Calculations on CuAg₂C₃N₃S₃ (space group Cm) with LDA yield a formation energy per atom of 0.2 eV/atom.
Calculations on SnGe₃S₈ (space group C2) with r²SCAN yield a formation energy per atom of -0.4 eV/atom.
With r²SCAN, we obtain for Hf₃TiCN₃ (space group P4/mmm) a formation energy per atom of -1.7 eV/atom.
Calculations on Mg₂CdHgS₃Se (space group Pm) with r²SCAN yield a formation energy per atom of -1.1 eV/atom.
With GGA-PBEsol, we obtain for Sc₂ZrPdPt₂ (space group C2/c) a formation energy per atom of -1.0 eV/atom.
Calculations on CsGeSbI₆ (space group P312) with PET-OMAD-S (machine-learned potential) yield a formation energy per atom of -0.8 eV/atom.
Calculations on ZrInSb2 (space group Amm2) with PET-OMat-S (machine-learned potential) yield a formation energy per atom of -0.3 eV/atom.
Calculations on Ti₃CN₂ (space group Immm) with LDA (remark: doubtful: it includes the strain energy of another functional's geometry) yield a formation energy per atom of -1.8 eV/atom.
Calculations on Ca3PIBr2 (space group P4/mmm) with optB88-vdW yield a formation energy per atom of -2.0 eV/atom.
With SCAN, we obtain for CdBiSbTe (space group R3m) (remark: doubtful: it includes the strain energy of another functional's geometry) a formation energy per atom of -0.1 eV/atom.
Experiment gives SrO2 (I4/mmm) a formation enthalpy of -153.6 kcal/mol, or -2.22 eV/atom (298 K). Calculations on SrO₂ (space group P4₂/mnm) with MACE-MPA-0 (machine-learned potential) yield a formation energy per atom of -2.0 eV/atom.
Calculations on ThSe₂Cl₂ (space group C2/m) with MACE-MPA-0+D3(BJ) (machine-learned potential) yield a formation energy per atom of -1.8 eV/atom.
Calculations on Mg₃CdO₄ (space group Pmm2) with rSCAN (remark: doubtful: it includes the strain energy of another functional's geometry) yield a formation energy per atom of -2.5 eV/atom.
With PBEsol+D3(BJ), we obtain for In₃Ga₃S₃Te₂Se (space group P31m) a formation energy per atom of -0.4 eV/atom.
With LDA, we obtain for YNiCuSi₂ (space group I4̄m2) a formation energy per atom of -0.8 eV/atom.
Calculations on TiPdCuGa (space group F4̄3m) with GGA-PBEsol yield a formation energy per atom of -0.5 eV/atom.
With LDA, we obtain for Ti2IClBr4 (space group Pm) (remark: doubtful: it includes the strain energy of another functional's geometry) a formation energy per atom of -1.5 eV/atom.
Calculations on Zr₂InAlC (space group P4/mmm) with HSE (remark: doubtful: it includes the strain energy of another functional's geometry) yield a formation energy per atom of -0.4 eV/atom.
Calculations on RbKAuAs (space group Ama2) with r2SCAN+SOC yield a formation energy per atom of -0.6 eV/atom.
With r2SCAN+rVV10, we obtain for Ca₃SrNb₂O₉ (space group P3̄m1) a formation energy per atom of -3.1 eV/atom.
With SCAN, we obtain for Zr3Rh2AuAl3 (space group P-62m) a formation energy per atom of -1.0 eV/atom.
Calculations on CaMgGe₃ (space group Pmn2₁) with PET-MAD-S 1.6 (machine-learned potential) yield a formation energy per atom of -0.3 eV/atom.
Experimentally, RhAl (Pm-3m) has a formation enthalpy of -212.7 kJ/mol (powder, direct synthesis calorimetry). With r2SCAN+SOC, we obtain for B2 RhAl (space group Pm3̄m) a formation energy per atom of -1.2 eV/atom.
With GGA-PBEsol, we obtain for MoNiCu (space group P6̄m2) a formation energy per atom of 0.0 eV/atom.